{"formula": "monoclinic La3C14", "sg": "No. 12", "xc": "r2SCAN meta-GGA", "formation enthalpy [eV/atom]": -0.2}
{"formula": "rhombohedral Li2Mo3Se4", "sg": "No. 148", "xc": "r2SCAN meta-GGA", "density [g cm⁻³]": 6.03, "E_coh [eV/atom]": 4.23}
{"formula": "KGe2N3", "sg": "Cmc21", "xc": "r2SCAN meta-GGA", "ε_elec from r2SCAN": 4.89}
{"formula": "orthorhombic KCuO", "sg": "No. 63", "xc": "DFT (PBE)", "formation enthalpy [eV/atom]": -1.0}
{"formula": "monoclinic BaZnNpN3", "sg": "No. 11", "xc": "r2SCAN meta-GGA", "net spin moment [μ_B/atom]": 0.0}
{"formula": "orthorhombic GdRuOs", "sg": "No. 74", "xc": "r2SCAN meta-GGA", "V/N [Å^3/atom]": 18}
{"formula": "cubic W3P", "sg": "No. 223", "case": "without spin polarization", "xc": "r2SCAN meta-GGA", "V/N [Å^3/atom]": 15}
{"formula": "Ag3BiS2Br2", "sg": "R-3m", "xc": "r²SCAN+rVV10", "net spin moment [μ_B/atom]": 0.0}
{"formula": "tetragonal ScMnP", "sg": "No. 129", "xc": "r2SCAN meta-GGA", "formation enthalpy [eV/atom]": -1.1}
{"formula": "BaPt2O4", "sg": "P-1", "xc": "a learned potential, which relaxed it where DFT didn't", "relaxed volume (MLIP only) [Å^3/atom]": 15.05, "MLIP formation energy of the MLIP-relaxed structure [eV/atom]": -1.196, "distance to the convex hull for the structure optimised solely with a machine-learnt potential [meV/atom]": 191}
{"formula": "orthorhombic LaThTe2Cl3", "sg": "No. 63", "xc": "r²SCAN+rVV10", "density [g cm⁻³]": 6.11, "E_hull (compound itself excluded from the hull) [meV/atom]": 197, "E_coh [eV/atom]": 4.84}
{"formula": "cubic NiTi2S4", "sg": "No. 227", "xc": "DFT (PBEsol)", "density [g cm⁻³]": 4.04, "DOS at EF [per eV per atom]": 0.28}
{"formula": "hexagonal MgPoO3", "sg": "No. 173", "xc": "r2SCAN meta-GGA", "density [g cm⁻³]": 6.60, "E_hull (compound itself excluded from the hull) [meV/atom]": 63, "E_coh [eV/atom]": 4.27}
{"formula": "tetragonal CsCaBi", "sg": "No. 129", "xc": "r²SCAN+rVV10", "bulk modulus B0 [GPa]": 18}
{"formula": "B2 RhGa", "sg": "No. 221", "xc": "r2SCAN meta-GGA", "density [g cm⁻³]": 10.59, "E_hull (compound itself excluded from the hull) [meV/atom]": -59, "E_coh [eV/atom]": 4.87, "DOS at EF [per eV per atom]": 0.30}
{"formula": "Ba5H8Cl2", "sg": "R3m", "xc": "r²SCAN+rVV10", "density [g cm⁻³]": 4.13, "E_hull (compound itself excluded from the hull) [meV/atom]": 44, "E_coh [eV/atom]": 3.29}
{"formula": "rhombohedral NiMnAl2O6", "sg": "No. 146", "xc": "r²SCAN+U", "G-modulus [GPa]": 137.9, "modulus of elasticity [GPa]": 346}
{"formula": "orthorhombic CoMoO(PO4)", "sg": "No. 74", "xc": "r²SCAN+U", "spin polarisation of the current along its most favourable direction [%]": 0.0, "maximum altermagnetic spin splitting [eV]": 0.00, "mean altermagnetic band splitting [eV]": 0.000, "energy of the lowest non-altermagnetic order relative to the lowest altermagnetic order [meV per magnetic atom]": -1.4}
{"formula": "beta-B2O3", "sg": "Cmc21", "xc": "HSE06 hybrid DFT", "computed direct band gap [eV]": 10.89}
{"formula": "hexagonal CdTe", "experimental value": "CdTe (F-43m): volume = 34.01 Å³/atom (diffraction)", "xc": "r²SCAN+rVV10", "V/N [Å^3/atom]": 35}
{"formula": "hexagonal ThAuSi", "sg": "No. 187", "xc": "isotropic Eliashberg theory in PBEsol", "superconducting Tc within the isotropic approximation to Eliashberg theory [K]": 7.7}
{"formula": "cubic CsLiWO4", "sg": "No. 216", "xc": "r2SCAN meta-GGA", "formation enthalpy [eV/atom]": -2.4}
{"formula": "tetragonal Tl5Se2I", "sg": "No. 140", "xc": "r2SCAN meta-GGA", "ε_elec from r2SCAN": 11.18}
{"formula": "rhombohedral CaRuCuGa", "sg": "No. 160", "xc": "r2SCAN meta-GGA", "formation enthalpy [eV/atom]": -0.2}